Crystal & Space group & Case & experiment & Theory & Remark & Result \\
\hline
layered perovskite Sr2VO4 & - & (001) face, d_slab = 6.3 Å & - & r²SCAN+rVV10 & - & magnetic moment per atom 0.14 μB per atom \\
HfTa2NbC4 & C2/m & - & - & r2SCAN & - & density of states N(E) averaged over approximately E_F ± 0.2 eV 0.288 states/eV per atom \\
4H-cadmium(II) iodide & - & substitutional Te impurity at the I site (site 1 of 2), 1 out of 16 & - & r²SCAN+D4 & doubtful: it includes the strain energy of another functional's geometry & energy of substitution 2.05 eV \\
hexagonal magnesium sulphide (MgS) & #186 & substitutional Cu impurity at the Mg site (site 1 of 2), 1 out of 16 & - & r²SCAN+rVV10 & doubtful: it includes the strain energy of another functional's geometry & energy of substitution 3.70 eV \\
PtNiSi2 & - & film with its surfaces parallel to the (010) planes, ~11 Å thick, indexed on the ordered crystal's axes, outermost Si replaced by Ge & - & vdW-DF-cx & - & vacuum work function 4.66 eV \\
In3GaSe4 & - & freestanding sheet & - & MACE-MPA-0 (machine-learned potential) & - & average in-plane Young's modulus of the sheet 51.64 N/m; ΔE_mix vs. isostructural 2D InSe and 2D GaSe 9.623 meV per atom \\
orthorhombic tantala (Ta2O5) & #65 & - & Ta2O5 (Pmmm): volume = 12.73 Å³/atom (diffraction) & PBEsol & - & V/N 13.8 Å^3/atom \\
γ-TiCu & P4/nmm & - & volume = 14.22 Å³/atom (diffraction) & PBE & - & V/N 14.4 Å^3/atom \\
trigonal ScGa3Al2N6 & #156 & - & - & PET-OMat-S (machine-learned potential) & - & second-order elastic constant C44 73.14 GPa; Poisson's ratio from the Hill-averaged bulk and shear moduli 0.267 \\
cubic NiCu & #221 & (110) face, d_slab = 5.9 Å & - & PBEsol & - & mean distance to the closest neighbouring atom 2.391 Å; slab thickness between the outermost nuclei 3.968 Å; min. internuclear distance 2.367 Å \\
tetragonal Ta5Ge3 & #140 & - & - & PBE & - & density of states N(E) averaged over approximately E_F ± 0.4 eV 0.386 states/eV per atom \\
trigonal Ge2SiC & #156 & substitutional Al impurity at the Si site (next to 4 C), 1 out of 8 & - & PBEsol & - & density of states N(E) averaged over approximately E_F ± 0.4 eV 0.146 states/eV per atom \\